DFT results

Formula; Symmetry; Functional; MLFF Reuss bound on the bulk modulus at room temperature [GPa]; lab value
zinc-blende ZnSe; F-43m; a learned potential, Reuss's bound at 300 K, on a structure that the potential relaxed and DFT didn't; 67.1; bulk modulus = 60 GPa (cubic ZnS type, mean cation polyhedral modulus, equals crystal's by symmetry)
MgScAlO4; P2/m, No. 10; a learned potential, Reuss's bound at 300 K, on a structure that the potential relaxed and DFT didn't; 175.1; MgScAlO4 (rhombohedral YbFe2O4-type layered, R-3m): bulk modulus = 143 GPa (300 K, high-pressure synchrotron powder XRD)
HfTa2B4; Immm, No. 71; a learned potential, Reuss's bound at 300 K, on a structure that the potential relaxed and DFT didn't; 275.9; -